First-principles data

PBE gives TiO2 (titania) (Pnma) (+3% biaxial strain in the (001) plane) a volume of 17.2 Å³ per atom. Measurements on unstrained TiO2 (P42/mnm) find a volume of 10.39 Å³/atom (diffraction).
PBE gives Li8VO6 (R-3) a volume of 8.5 Å³ per atom.
SevenNet-l3i5 (machine-learned potential) predicts that MnSi2 (manganese disilicide) (I4/mcm) has a volume of 12.5 Å³ per atom.
PET-OMat-S+D3(BJ) (machine-learned potential) predicts that MgGeO3 (magnesium metagermanate) (P4mm) (at 1.5 GPa) has a volume of 11.3 Å³ per atom. Measurements on MgGeO3 (C2/c) at ambient pressure find a volume of 10.88 Å³/atom (293 K, diffraction).
GFN1-xTB (tight binding) predicts that Al3PAs2 (P3m1) (+1.2% biaxial strain in the (0001) plane) has a volume of 21.9 Å³ per atom.
GFN1-xTB (tight binding) gives W3PtS2Se6 (P3m1) a volume of 17.8 Å³ per atom.
PET-OMAD-S (machine-learned potential) gives ordered In0.5Ga0.5Se (I222) (+1.2% biaxial strain in the (001) plane) a volume of 24.8 Å³ per atom.
PBE+D3(BJ) gives Nb2S3Se (P-3m1) (P-3m1 order with 20% unlike pairs) a volume of 19.3 Å³ per atom.
PBE gives beta-Ca3Al2N4 a volume of 13.6 Å³ per atom. Experiment gives it a volume of 13.42 Å³/atom (293 K, diffraction).
PET-OMat-S (machine-learned potential) predicts that SnCdSSe (Pmm2) has a volume of 32.2 Å³ per atom.
MACE-MPA-0 (machine-learned potential) predicts that HfCd (P4/nmm) has a volume of 22.0 Å³ per atom.
r2SCAN+rVV10 predicts that fcc palladium has a volume of 14.8 Å³ per atom. Measurements on it find a volume of 14.71 Å³/atom (diffraction).
optB88-vdW gives MnCo2Ni (P4/mmm) a volume of 10.8 Å³ per atom.
SevenNet-l3i5 (machine-learned potential) gives CuInHfTiO6 (R3) a volume of 12.2 Å³ per atom.
r2SCAN gives ZrTiSi2 (Pmc21) (+1% uniaxial strain along [001]) a volume of 16.4 Å³ per atom.
r2SCAN predicts that Y3AlP4 (Pm-3m) has a volume of 21.8 Å³ per atom.